| Formula | Space group | Case | measured | Functional | Remark | Result |
|---|---|---|---|---|---|---|
| HgBe$_4$Te$_4$ (mercury beryllium telluride) | #160 | - | - | r²SCAN | - | bulk modulus B 51 GPa |
| intermetallic Ca$_2$Rh$_3$In(10-11) slab | #194 | - | - | r²SCAN | - | electron work function 3.0 eV |
| ZnAs2 | P41212 | - | ZnAs2 (P21/c): formation enthalpy = -73.61 kJ/mol (emf of a molten-salt cell) | r²SCAN | - | heat of formation -0.2 eV/atom |
| CeBiNTe$_2$ | #129 | - | - | r²SCAN | - | average volume per atom 29 Å³/atom |
| Pd3Pt5Se8 | P2/m | temperature: 300, grain: 50 | - | Boltzmann equation in r²SCAN | without scattering by electrons | directionally averaged lattice thermal conductivity κ$_L$ at 300 K from the r2SCAN phonon BTE 12.62 W/(m·K); minimum over directions of the lattice thermal conductivity κ$_l$ at 300 K from r2SCAN Boltzmann transport 12.28 W/(m·K); lattice thermal conductivity anisotropy ratio κ$_{max}$/κ$_{min}$ at 300 K (BTE, r2SCAN) 1.07; mean phonon thermal conductivity κ$_{ph}$ at 300 K and 50 nm grain size calculated with the r2SCAN functional 3.9 W/(m·K) |
| LaIrB (lanthanum iridium boride) | #131 | - | - | r²SCAN | - | heat of formation -0.4 eV/atom |
| GeTe$_2$O$_8$ | #9 | - | - | r²SCAN+rVV10 | - | shear modulus μ 72 GPa; modulus of elasticity 176 GPa |
| KBa$_6$Ag$_3$Te$_{14}$ (potassium barium silver telluride) | #193 | temperature: 300 | - | Boltzmann equation in r²SCAN+rVV10 | - | mean fractional phonon linewidth ⟨Γ/ω⟩ at T = 300 K from vdW-corrected r²SCAN 3.6 %; off-diagonal share of the phonon thermal conductivity at 300 K (r2SCAN including dispersion interactions) 29 % |
| Li$_3$ScTiV$_3$Co$_5$Ge$_5$ | #8 | - | - | r²SCAN+rVV10 | - | shear modulus μ 101 GPa; modulus of elasticity 250 GPa |
| Pb$_3$MoO$_6$ (lead molybdenum oxide) | #62 | - | - | r²SCAN with the gap of HSE06, with independent particles | - | imaginary refractive index k of the film at 193 nm 1.27; film refractive index at 193 nm 2.24 |
| Sc$_2$InP (scandium indium phosphide) | #194 | (20-21) slab | - | r²SCAN | - | surface formation energy 1.0 J/m² |
| SrPbTi2O6 | Fm-3m | - | - | r²SCAN | - | magnetic moment per atom 0.0 μ_B/atom |
| NaPtRhO$_4$ (sodium platinum rhodium oxide) | #74 | - | - | r²SCAN | - | bulk modulus B 142 GPa |
| CoCrB$_2$O$_6$ | #15 | - | - | Boltzmann equation in r²SCAN+U | - | wave-like tunneling fraction of the lattice thermal conductivity at 300 K from the Boltzmann transport equation with r2SCAN+U 1.12 %; mean fractional linewidth ⟨Γ/ω⟩ at T = 300 K from the r2SCAN+U phonon Boltzmann equation 0.64 % |
| Rh$_4$Si$_3$As | #36 | start: r²SCAN | - | G₀W₀@r²SCAN | - | G0W0 electron lifetime at 2 eV 9.9 fs; electron IMFP at 2 eV (G0W0) 3.9 nm; τ$_h$ at 2 eV (G₀W₀) 7.5 fs; inelastic scattering length of holes at 2 eV in the G0W0 approximation 1.3 nm; electron IMFP at 5 eV (G0W0) 1.1 nm |
| BaAc$_3$Co$_3$NiC$_8$ | #76 | - | - | HSE06 | - | calculated energy gap 0.7 eV |
| YGeTe3 | R-3 | - | - | r²SCAN | - | calculated density 5.12 g/cm3; cohesive energy 3.85 eV/atom |
| TlBiS$_4$ (thallium bismuth sulfide) | #125 | - | - | vdW-DF3-opt2 | - | calculated density 6.20 g/cm3; energy relative to the most stable decomposition products 30 meV/atom |
| ZnSi2Se | Pmn21 | temperature: 300, grain: 20 | - | Boltzmann equation in PET-MAD, on a structure that the potential relaxed and DFT didn't | - | orientationally averaged lattice thermal conductivity κ$_{lat}$ with grain-boundary scattering (d = 20 nm, T = 300 K, ML potential, BTE) 3.35 W/(m·K) |
| GeOF$_2$ | #33 | - | - | r²SCAN | - | calculated density 3.48 g/cm3; energy relative to the most stable decomposition products 25 meV/atom; cohesive energy 4.36 eV/atom |
| Pd$_6$TeO$_8$ | #225 | - | - | HSE06 | - | calculated E$_g$^dir 1.43 eV |
| MgGa$_2$Te$_4$ (magnesium gallium telluride) | #111 | - | - | r²SCAN+rVV10 | - | shear modulus μ 17 GPa; modulus of elasticity 44 GPa |
| Sc$_5$Ti$_3$N$_8$ (scandium titanium nitride) | #166 | - | - | r²SCAN | - | shear modulus μ 187 GPa; modulus of elasticity 447 GPa |
| Cd2GaF7 | C2/m | - | - | HSE06 | - | HSE06 minimum same-k energy spacing from the lowest conduction band to the next near the conduction band minimum (up to 5 eV) 2.79 eV |
| chalcopyrite CuInTe$_2$ | - | - | Young's modulus = 64 GPa (chalcopyrite, ultrasound) | r²SCAN | - | shear modulus μ 22 GPa; modulus of elasticity 57 GPa |
| TiO$_2$ (titanium oxide) | #5 | - | TiO2 (phase not stated): Young's modulus = 283 GPa (298 K, isotropic average from single-crystal elastic constants); TiO2 (rutile, P42/mnm): shear modulus = 108.1 GPa | r²SCAN | - | shear modulus μ 49.8 GPa; modulus of elasticity 132 GPa |
| Ca7Nb8O24 | Pm | wavelength: 633, thickness: 10 | - | r²SCAN, from the optical spectrum | - | plasma frequency ω$_p$ of the free electrons 3.66 eV |
| chalcopyrite CdGeAs$_2$(101) slab | - | - | - | r²SCAN+rVV10 | - | surface formation energy 0.8 J/m² |
| Pb4MgSeS4 | I4/m | - | - | DD-r²SCANH with spin-orbit coupling | - | calculated energy gap 1.2 eV |
| Ra4Ba4PtHf7O24 | P-3m1 | - | - | the Bethe-Salpeter equation (on r²SCAN's bands) | - | lowest singlet exciton binding energy from the Bethe–Salpeter equation 1.931 eV; energy difference ΔE between the first non-dark singlet state and the lowest singlet state 1535 meV; ΔE$_{ST}$ 381.5 meV |
| intermetallic LiTaIrIn | #216 | carriers: holes | - | full matrix elements in PBEsol, on HSE06's bands | - | hole mobility calculated with full matrix elements 86 cm²/(V s) |
| Zr$_3$Mo$_3$SiC$_5$ | #160 | - | - | linear response in r²SCAN | - | λ 0.66 |